DFT results

According to DFT (LDA), lanthanum nitride [No. 194] (remark: doubtful: the gap is so narrow that the bands may be crossed or inverted) has a theoretical band gap of 0.10 eV.

As measured, Cd0.4Zn0.6O (alloy, wurtzite, P63mc) has an optical gap of 2.95 eV (direct, electrodeposited polycrystalline film, optical transmission). At the hybrid DFT (HSE06) level, ordered Cd0.4Zn0.6O [No. 160] shows a theoretical band gap of 1.49 eV.

According to DSH, double perovskite LiBa2ReO6 has a theoretical band gap of 3.98 eV.

According to HSE12s, Ge4SSeTe2 [No. 160] has a theoretical band gap of 0.49 eV.

At the DFT (r2SCAN) level, LaIr2Al2 [No. 139] shows a theoretical band gap of 0.00 eV.

In experiments on CaF2 (Fm-3m), the band gap is 12.0 eV (approximate value). According to PBEsol+D3(BJ), calcium fluoride [No. 136] has a theoretical band gap of 6.83 eV.

According to GW (G₀W₀@HSE06), Ca2TaNbO7 [No. 8] has a theoretical band gap of 7.08 eV.

Experimentally, Ni2Si (Pnma) has a band gap of 0 eV (metallic, no gap). According to DFT-PBEsol, dinickel silicide [No. 59] has a theoretical band gap of 0.00 eV.

In experiments on RhSn2 (C16, I4/mcm), the band gap is 0 eV (a metal, no gap). At the SCAN level, RhSn2 [Fm-3m] shows a theoretical band gap of 0.00 eV.

At the HISS level, Y2AsN [No. 123] shows a theoretical band gap of 0.00 eV.

As measured, YNbO4 (C2/c) has a band gap of 4.1 eV (powder, absorption edge and luminescence excitation). According to hybrid DFT (HSE06), yttrium niobate [No. 13] has a theoretical band gap of 4.97 eV.

According to ωB97X, HgZn2SeTe2 [No. 44] has a theoretical band gap of 5.17 eV.

At the DD-r2SCANH level, In2BiSbS2 [No. 8] (-3% strain along [010], no Poisson relaxation) shows a theoretical band gap of 1.52 eV.

According to hybrid DFT (HSE06), AuCuAl2Te4 [No. 121] has a theoretical band gap of 1.27 eV.

According to hybrid DFT (HSE06), Sc4N2O3 [C2/m] has a theoretical band gap of 3.15 eV.

At the DD-RSH-CAM level, Cs2RbKCl3F [Pm] shows a theoretical band gap of 8.81 eV.

As measured, unstrained SnSe (orthorhombic, Pnma) has a band gap of 0.9 eV. At the PBEsol0 level, α-SnSe [Pnma] (-0.8% uniaxial strain along [100]) shows a theoretical band gap of 1.60 eV.

In experiments on Ga0.25Al0.75N (alloy, wurtzite, P63mc), the band gap is 5.25 eV (film, 300 K, deep-UV photoluminescence). According to GW (G₀W₀@r2SCAN), ordered Ga0.25Al0.75N [No. 215] (biaxially strained by +1.5% in the (001) plane, cell otherwise fixed) has a theoretical band gap of 4.89 eV.

At the RS-DDH level, BiSbSTe2 [No. 8] (uniaxially strained by +2% along [010]) shows a theoretical band gap of 0.52 eV.

At the hybrid DFT (HSE06) level, RbCdIrBr4Cl2 [No. 5] shows a theoretical band gap of 3.37 eV.

According to hybrid DFT (HSE06), Sc2CoAg [P4/mmm] has a theoretical band gap of 0.00 eV.

Measurements on unstrained BN (hexagonal, P63/mmc) find a band gap of 6.0 eV (direct). According to evGW0@r2SCAN, hexagonal boron nitride (uniaxially strained by +2.4% along [1-100]) has a theoretical band gap of 5.95 eV.

At the LMBJ level, ordered Mg0.75Hg0.25Te [No. 215] shows a theoretical band gap of 1.81 eV.

At the MS-B86bl level, ordered Cs2S0.5Se0.5 [No. 123] shows a theoretical band gap of 2.41 eV.

At the M05 level, YCuSe2 [No. 10] (lattice fixed to that of YCuS2) shows a theoretical band gap of 1.99 eV.

According to hybrid DFT (HSE06), K2Tl3InCl6 [C2] (on the lattice of K2Tl3InBr6) has a theoretical band gap of 3.81 eV.

At the DFT-PBEsol level, ordered CaS0.25Se0.75 [No. 47] shows a theoretical band gap of 1.90 eV.

At the DD-r2SCANH level, magnesium sulphide [No. 136] (external pressure of 4 GPa) shows a theoretical band gap of 5.79 eV.

According to hybrid DFT (HSE06), Rb2Na2TiTe4 [No. 21] has a theoretical band gap of 2.21 eV.

At the rMS-RPBEl level, In2Al3As5 [I-4m2] (at 4 GPa) shows a theoretical band gap of 1.41 eV.

According to rMS-RPBEl, MgCd2ZnO4 [No. 6] has a theoretical band gap of 0.76 eV.

According to DFT-PBEsol, SrMg3SnN4 [Cm] has a theoretical band gap of 0.93 eV.